DFT results

LaAlSi (I4_1md, tetragonal), (001) plane strained biaxially by -1.2%; DFT-LDA; calculated band gap 0.00 eV
Ba3ZnP2S (P4/mmm, tetragonal), 1 GPa; PBE0; calculated band gap 1.56 eV
Mo2S2SeTe (P3m1, trigonal), (0001) plane strained biaxially by -1.5%; HSE06@PBE; calculated band gap 0.92 eV
Y2HfTiO7 (Cm, monoclinic); HSE06 hybrid DFT; calculated band gap 5.96 eV
FePtNi3 (I4mm); GGA-PBE; calculated band gap 0.00 eV
SnAl2SiO6 (R3); HSE06@PBE; calculated band gap 3.03 eV
W2TeO9 (P4/mmm), +2% biaxial strain in the (001) plane; GGA-PBEsol; calculated band gap 0.00 eV
SrTiPt2Ga2 (Imm2, orthorhombic); r2SCAN meta-GGA; calculated band gap 0.00 eV
ordered In0.5Ga0.5N (P3m1, trigonal); GW (G₀W₀@PBE); calculated band gap 0.69 eV; vs experiment: In0.5Ga0.5N (alloy, wurtzite, P63mc): band gap 1.75 eV (film, 295 K, optical absorption)
Mg2CdZnO4 (P3m1, trigonal), 3 GPa; PBE+U; calculated band gap 1.03 eV
Ga4TeSeS2 (P3m1), -3% biaxial strain in the (0001) plane, other dimensions held; PBE+D3(BJ) (remark: doubtful: the gap is so narrow that the bands may be crossed or inverted); calculated band gap 0.12 eV
orthorhombic SiSe2 (Ibam, orthorhombic); HSE06@PBE; calculated band gap 2.60 eV; vs experiment: SiSe2 (phase not stated): band gap 2.4 eV
InGa7P5As3 (Cm), +2% uniaxial strain along [010]; GGA-PBE; calculated band gap 0.69 eV
rock-salt PbSe, (001) in-plane biaxial strain of +1.6%, no out-of-plane cell relaxation; GW (G₀W₀@PBE); calculated band gap 0.85 eV; vs experiment: unstrained PbSe (cubic, Fm-3m): band gap 0.28 eV (direct)
ordered Ge0.25Si0.75 (Cm, monoclinic), uniaxial strain ε = +0.75% along [100]; GLLB-SC; calculated band gap 0.90 eV
PbAl2ZrO6 (P4/mmm, tetragonal); DFT-LDA; calculated band gap 1.85 eV
Ni3TeO6 (R3); HSEsol; calculated band gap 2.31 eV; vs experiment: optical gap 2.6 eV (roughly, the onset of strong interband transitions, at 4.2 and 300 K, from optical transmittance, on a single crystal)
SnMgS2 (P4mm, tetragonal), 2 GPa; HSE06@PBE; calculated band gap 0.57 eV
ordered GaSe0.5S0.5, nanosheet; HSE06@PBE; calculated band gap 2.89 eV
MnAs4 (P-1, triclinic); GGA-PBEsol; calculated band gap 0.00 eV
CdSnF6 (R-3, rhombohedral), (0001) plane strained biaxially by +4.5%; PBE0; calculated band gap 6.64 eV
SnGeSi2O8 (Cmmm); HSE03; calculated band gap 3.76 eV
WZrTiS6, nanosheet; HSE03; calculated band gap 0.00 eV
Li4GeCS6 (Cm, monoclinic); GGA-PBE; calculated band gap 1.26 eV
ordered Sn0.25Si0.75O2 (P2/m, monoclinic), under uniaxial strain of +1.5% in the [001] direction, other dimensions fixed; HSE06@PBE; calculated band gap 4.79 eV
YPbPI2 (P-6m2, hexagonal), 4 GPa; r2SCAN meta-GGA; calculated band gap 0.16 eV
ordered Ge0.5Si0.5O2 (P-3m1, trigonal), 6 GPa; HSE06@PBE; calculated band gap 6.07 eV
Zn2HfSnO6 (R3, rhombohedral), (0001) plane strained biaxially by -2%; HSE06@PBE; calculated band gap 4.68 eV
VAsBr, sheet, +1% biaxial strain in its plane; GGA-PBE (remark: doubtful: the smearing may have much effect on the result); calculated band gap 0.00 eV
MgPb (Pmma, orthorhombic), (001) plane strained biaxially by -1.5%; GGA-PBEsol; calculated band gap 0.00 eV
ordered In0.5Ga0.5P (P3m1, trigonal), (0001) plane strained biaxially by +2.4%; GW (G₀W₀@LDA); calculated band gap 0.97 eV; vs experiment: unstrained In0.5Ga0.5P (alloy, F-43m): band gap 1.9 eV (298 K, direct, random alloy (disordered Ga/In))
PdAu2Ag2Sb (P-4m2, tetragonal), +1.5% shear deformation between [110] and [001]; DFT-LDA; calculated band gap 0.00 eV